Simulation summary

Experimentally, ScAuSi (P-6m2) has a volume of 17.42 Å³/atom (diffraction). Calculations on ScAuSi in P-6m2 with DFT (r2SCAN) yield a cell volume per atom of 17.7 Å^3/atom.
Calculations on tetragonal TiAg3 in I4/mmm, tetragonal (no spin) with DFT (r2SCAN) yield a cell volume per atom of 16.9 Å^3/atom.
Calculations on monoclinic Y3Pt4Al7 in C2/m, monoclinic with DFT (r2SCAN) yield a cell volume per atom of 18.2 Å^3/atom.
With DFT (r2SCAN), we obtain for tetragonal Ni4RuBe4Te in P4/nmm, tetragonal a cell volume per atom of 11.8 Å^3/atom.
Calculations on tetragonal Zr4MoGe3 in I4/mcm, tetragonal with DFT-LDA yield a cell volume per atom of 17.6 Å^3/atom.
With DFT (r2SCAN), we obtain for Sr2Ho3Ir4Ge4Si6 in P4/mbm a cell volume per atom of 19.0 Å^3/atom.
Calculations on trigonal Sr3Al3TaSi2O14 in P321, trigonal with r2SCAN+rVV10 yield a cell volume per atom of 12.6 Å^3/atom.
With r2SCAN+rVV10, we obtain for monoclinic Pb3ZrTi2O12 in P2/c, monoclinic a cell volume per atom of 12.0 Å^3/atom.
Calculations on monoclinic Tl2V2O7 in P21/c, monoclinic with r2SCAN+U yield a cell volume per atom of 17.2 Å^3/atom.
With DFT (r2SCAN), we obtain for rhombohedral Ni2CuAl5 in R-3m, rhombohedral a cell volume per atom of 14.4 Å^3/atom.
When SmPS4 (I41/acd) is measured, the volume is 23.26 Å³/atom (diffraction). Calculations on tetragonal SmPS4 in I41/acd, tetragonal with DFT (r2SCAN) yield a cell volume per atom of 23.7 Å^3/atom.
With DFT (r2SCAN), we obtain for triclinic Cs16K2Ti4O17 in P-1, triclinic a cell volume per atom of 25.4 Å^3/atom.
Calculations on orthorhombic Zn2InTi2TaO10 in Pbcm, orthorhombic with r2SCANh yield a cell volume per atom of 12.2 Å^3/atom.
Calculations on NiZr19Br19 in R-3 with r2SCAN+rVV10 yield a cell volume per atom of 24.5 Å^3/atom.
Calculations on orthorhombic Hf12Ti35Re in Amm2, orthorhombic with DFT (r2SCAN) yield a cell volume per atom of 18.5 Å^3/atom.
Calculations on orthorhombic Pd2Ge in Pnma, orthorhombic with r2SCAN+rVV10 yield a cell volume per atom of 15.0 Å^3/atom.